PET-MAD-S 1.6+D3(BJ) (machine-learned potential) gives Sr3W2O9 (R-3m, No. 166) an arithmetic mean of the Voigt and Reuss shear moduli of 68.98 GPa, a Young's modulus (Voigt–Reuss–Hill average) of 175.5 GPa, a C11 of 248.5 GPa, a C12 of 83.33 GPa, a C13 of 71.69 GPa and a C33 of 211.2 GPa.

DD-RSH-CAM gives Al4N3P (Cm, No. 8) (strained +1.5% in shear between [010] and [100]) a calculated minimum direct band gap of 1.589 eV.

DFT (PBEsol) gives CaSb2SnO6 (R3, No. 146) (strained +2.25% in shear between [1-100] and [0001]) an energy difference ΔE with respect to the unstrained lattice of 0.507 meV per atom and a shear stress of 0.453 GPa.

Experimentally, Al0.75Ga0.25N (alloy, wurtzite, P63mc) has a band gap of 5.25 eV (film, 300 K, deep-UV photoluminescence). PBEsol+D3 gives GaAl3N4 (P-43m) (+0.75% biaxial strain in the (111) plane) a calculated bandgap of 3.27 eV.

r2SCAN+rVV10 gives SrZnW2O8 (I-4, No. 82) a calculated minimum direct band gap of 3.182 eV.

DFT (PBEsol) predicts that Ga2Se5 (I4/m) has an atomic volume of 23.9 Å3/atom.

PBEsol+D3(BJ) predicts that AuAlS2 (R-3m) has a directionally averaged hole effective mass (harmonic mean) of 0.611 m₀.

HSE06 hybrid DFT predicts that Ti2VAlC2 (P63mc, No. 186) has an atomic volume of 11.8 Å3/atom.

DFT (PBEsol) predicts that GaBNSb (P3m1, No. 156) ((0001) plane strained biaxially by +3.6%) has an atomic volume of 15.9 Å3/atom.

r2SCAN meta-GGA gives Ta2Si (I4/mcm) (+1.2% uniaxial strain along [100]) (remark: without LO-TO splitting) a highest optical phonon frequency at Γ of 439 1/cm.

r2SCAN meta-GGA gives Nb2Fe (P-3m1, No. 164) (pressure: 2.5 GPa) (remark: without LO-TO splitting) a highest optical phonon frequency at Γ of 264 1/cm.

r2SCAN meta-GGA predicts that AgZrRuRh (F-43m, No. 216) has a ΔHf of -0.17 eV atom⁻¹.